Calculated properties

We ran r2SCAN on tetragonal Sr-Ni-Ga compound SrNiGa3 in I4mm and found that its lattice constant a is 4.293 Å and its lattice constant c is 10.37 Å.

When triclinic Ga4AsPSb2 in P-1 is calculated with PBEsol, the calculated band gap is 0.00 eV.

When a neutral S vacancy (site 4 of 7) in trigonal TaHf3S7Se in P3m1 (36-atom cell) is calculated with r²SCAN-L, the density of states within about 0.4 eV of the Fermi level is 0.217 states/eV per atom.

When a Si-on-Al substitution (site 4 of 4) in monoclinic In2GaAl4P7 (indium gallium aluminum phosphide) in Cm (1 in 8) is calculated with SCAN+rVV10, the calculated widest gap near the Fermi level is 1.646 eV and the calculated gap between filled and empty levels is 0.000 eV.

We ran r2SCAN on the (10-10) surface of hexagonal hafnium nitride in P63/mmc (5.4 Å film) and found that its calculated band gap is 0.00 eV. When bulk HfN (Fm-3m) is measured, the band gap is 0 eV (a metal, no gap).

We ran HSE06 on Ni substituting for Mn in Li2MnBr5 in Cm (1 in 4) and found that its lattice constant a is 10.58 Å, its lattice constant b is 8.707 Å, its lattice constant c is 6.230 Å, its mean distance from the doped site to its 5 nearest neighbours is 2.398 Å and its change in volume per atom is -1.277 %.

We ran HSE06 on an Al-on-B substitution (6-fold site) in hexagonal IrB3 (iridium boride) in P63/mmc (1 in 54) and found that its density of states within about 0.4 eV of the Fermi level is 0.311 states/eV per atom.

We ran r²SCAN+SOC on a neutral Pt vacancy (4-fold site) in tetragonal LaPt2AlSi (lanthanum platinum aluminum silicide) in P4/nmm (40-atom cell, from the pure elements) and found that its formation energy is 1.76 eV.

When the (110) surface of TiV2Ir in Ama2 (5.9 Å film) is calculated with vdW-DF-C09 (remark: doubtful: it includes the strain energy of another functional's geometry), the surface energy is 3.49 J/m2.

When orthorhombic Ba-Zn-Ag-Pb compound Ba4ZnAg3Pb4 in Imm2 is calculated with SevenNet-l3i5 (machine-learned potential), the shear modulus (Hill average) is 12.79 GPa, the Young's modulus (Hill average) is 33.87 GPa, the highest zone-centre vibration of the computed cell is 118.8 cm⁻¹, the energy of mixing from BaZnPb and BaAgPb in the P63/mmc structure is -1.582 meV/atom, the Poisson's ratio (Hill average) is 0.324 and the longitudinal speed of sound in a polycrystal is 2.638 km/s.

We ran HSE06 on a 2D form of monoclinic VSnPt2Se8 (vanadium tin platinum selenide) in C2/m (1 layer) (remark: doubtful) and found that its electron affinity is 5.50 eV.

We ran optPBE-vdW on the (010) surface of monoclinic Al3InAsSb3 in Cm (6.5 Å film) and found that its electron affinity is 4.88 eV.